hexagonal KCaCO3F (space group P-6m2, no. 187), -2.4% biaxial strain parallel to (0001); HSE06@PBE; theoretical band gap Eg 6.27 eV
A-type yttrium(III) oxide (space group P-3m1, no. 164); GW (G0W0 from PBE); theoretical band gap Eg 5.86 eV [expt.: Y2O3 (cubic, Ia-3): band gap 5.6 eV]
monoclinic Cd3Zn3SeTe5 (space group Cm, no. 8); PBE0@PBE; theoretical band gap Eg 1.83 eV
monoclinic NaCoZr2F11 (space group C2/m, no. 12), [010] axis strained uniaxially by +2%; DFT (PBEsol) (remark: doubtful); theoretical band gap Eg 0.00 eV
rhombohedral Li2TaNbO6 (space group R-3, no. 148); HSE06@PBE; theoretical band gap Eg 4.72 eV
trigonal In2GaN3 (space group P3m1, no. 156), applied [1-100]–[0001] shear of +3%; DFT-LDA (remark: doubtful: the gap is so narrow that the bands may be crossed or inverted); theoretical band gap Eg 0.13 eV
trigonal Cd5ZnS5Se (space group P3m1, no. 156); r2SCAN meta-GGA; theoretical band gap Eg 1.16 eV
cubic MnFePd6 (space group Fm-3m, no. 225), +1.5% biaxial strain parallel to (001); DFT (PBEsol); theoretical band gap Eg 0.00 eV
trigonal ordered Ge0.25Si0.75O2 (space group P312, no. 149), P312-ordered, unlike-pair fraction 50%; HSE06@PBE; theoretical band gap Eg 6.52 eV
ε-FeSi (space group P213), +2% biaxial strain in the (111) plane, other dimensions held; DFT (PBEsol) (remark: doubtful: the gap is so narrow that the bands may be crossed or inverted); theoretical band gap Eg 0.12 eV [expt.: unstrained FeSi (B20 cubic chiral, P213): band gap 0.06 eV (single crystal, electrical resistivity)]
baddeleyite (zirconium oxide), +0.8% biaxial strain parallel to (010); DFT (PBEsol); theoretical band gap Eg 3.63 eV [expt.: unstrained ZrO2 (P21/c): band gap 5.5 eV]
tetragonal La2ReO5 (space group P4/n, no. 85); r2SCAN+D3(BJ); theoretical band gap Eg 1.16 eV
orthorhombic ZrSi2O6 (space group C222, no. 21), -4.5% biaxial strain parallel to (100); DFT-LDA; theoretical band gap Eg 4.80 eV
cubic VCoSi (space group F-43m, no. 216); HSE06 hybrid DFT; theoretical band gap Eg 1.42 eV
monoclinic BAl3N4 (space group Cm, no. 8); PBE0; theoretical band gap Eg 5.62 eV
orthorhombic ordered Ge0.5Si0.5O2 (space group Cmmm, no. 65), with the lattice vectors of HfSiO4; DFT (PBEsol); theoretical band gap Eg 0.87 eV
tetragonal indium(III) phosphate (space group I41/amd, no. 141); HSE06@PBE; theoretical band gap Eg 5.07 eV [expt.: InPO4 (Cmcm): band gap 3.8 eV]
monoclinic ordered GeSe0.25S0.75 (space group Pm, no. 6); GW (G0W0 from PBE); theoretical band gap Eg 1.27 eV
CsCl-type VMn, applied [001]–[110] shear of +1.8%; WC; theoretical band gap Eg 0.00 eV
monoclinic BaCaMg4As4 (space group P2/m, no. 10), -0.8% biaxial strain parallel to (001); HSE06@PBE; theoretical band gap Eg 1.71 eV
rhombohedral NiO8ICl (space group R3, no. 146); HSE06 hybrid DFT; theoretical band gap Eg 3.84 eV
CaF2 (space group Pmc21); r2SCAN meta-GGA; theoretical band gap Eg 7.02 eV [expt.: CaF2 (Fm-3m): band gap 11.8 eV]
monoclinic ZnReS4 (space group P2/m, no. 10), pressurized to 3 GPa; DFT (PBEsol); theoretical band gap Eg 0.00 eV
monoclinic Mg2LaTaO6 (space group C2/m, no. 12); r2SCAN meta-GGA; theoretical band gap Eg 3.44 eV